formula  symmetry  system  functional  remark  result  measured
layered hexagonal AlN  P63/mmc  neutral N interstitial, 48-atom cell, Al-rich  PET-OMat-S (machine-learned potential)  -  energy of formation 7.26 eV  -
HfNb2  P-3m1, trigonal  -  PET-OMAD-S (machine-learned potential)  -  G_VRH 18.81 GPa; VRH Young's modulus 53.70 GPa; elastic constant C11 147.2 GPa; elastic constant C12 122.5 GPa; elastic constant C13 106.0 GPa; elastic constant C33 145.7 GPa  -
rock-salt CsCl  -  (001) facet, film thickness 6.9 Å  r2SCAN+D3(BJ)  -  calculated energy band gap 5.45 eV  bulk CsCl (Pm-3m): band gap 8.3 eV
NiAl3  C2/m  (010) surface, 5.6 Å film  DFT (PBE)  -  WF 4.35 eV  -
C40 TaSi2  -  (0001) facet, film thickness 6.6 Å  DFT (PBE)  -  density of electronic states g(E) within roughly 0.2 eV on either side of the Fermi level 0.867 states/eV per atom  -
TiNb2CN2  P-3m1  Pb substituting for Ti, 1 in 4  DFT (PBE)  -  lattice parameter a 3.175 Å; length of lattice vector c 7.704 Å; ⟨d_NN⟩ (dopant site, 6-fold coordination) 2.377 Å; change in cell volume per atom 5.919 %  -
K2AgAs  Cmcm, orthorhombic  -  DFT (PBE)  -  calculated widest band gap in the vicinity of the Fermi level 1.086 eV; calculated ε(lowest unoccupied) − ε(highest occupied) 1.086 eV  -
GaAlN2  P3m1, trigonal  germanium-on-aluminum substitution (site 2 of 3), 1/12 substitution  DFT (PBEsol)  -  energy of substitution 4.22 eV  -
MgSn3O4  Pmm2, orthorhombic  -  HSE06 hybrid DFT  -  calculated direct band gap 2.457 eV  -
Zn2Al5  C2/m, monoclinic  germanium-on-aluminum substitution (next to 6 Al and 6 Zn), x_Ge = 4%  DFT (PBEsol)  -  density of electronic states g(E) within roughly 0.4 eV on either side of the Fermi level 0.358 states/eV per atom  -
CrGeTe2  -  (10-10)-oriented film, thickness ≈ 11 Å, indices referred to the ordered cell, Se substituted for the outermost Te  DFT (PBEsol)  doubtful: the cell may not be fully relaxed  WF 4.61 eV  -
R8 Si  -  substitutional arsenic atom (site 2 of 2), 1/32 substitution  PET-OMat-S (machine-learned potential)  -  energy of substitution 0.15 eV  -
M'-type YTaO4  -  neutral lithium interstitial, supercell size: 24 atoms  DFT (PBEsol)  doubtful: the moment doesn't fit the electron count, so bands are partly filled on this k-mesh  calculated widest band gap in the vicinity of the Fermi level 4.121 eV; calculated ε(lowest unoccupied) − ε(highest occupied) 0.000 eV  undoped YTaO4 (P2/c): band gap 5.1 eV (powder, absorption edge and luminescence excitation)
PbBr2  P63mc, hexagonal  -  rev-vdW-DF2  -  mean atomic volume 35.4 Å^3/atom  PbBr2 (Pnma): volume 30.34 Å³/atom (diffraction)
Pb3S2Se  P-3m1, trigonal  -  r2SCAN meta-GGA  -  calculated widest band gap in the vicinity of the Fermi level 0.527 eV; calculated ε(lowest unoccupied) − ε(highest occupied) 0.527 eV  -
CsRbSnI6  F-43m, cubic  neutral cesium on the rubidium site, supercell size: 36 atoms  HSEsol  -  calculated widest band gap in the vicinity of the Fermi level 2.050 eV; calculated ε(lowest unoccupied) − ε(highest occupied) 0.588 eV  -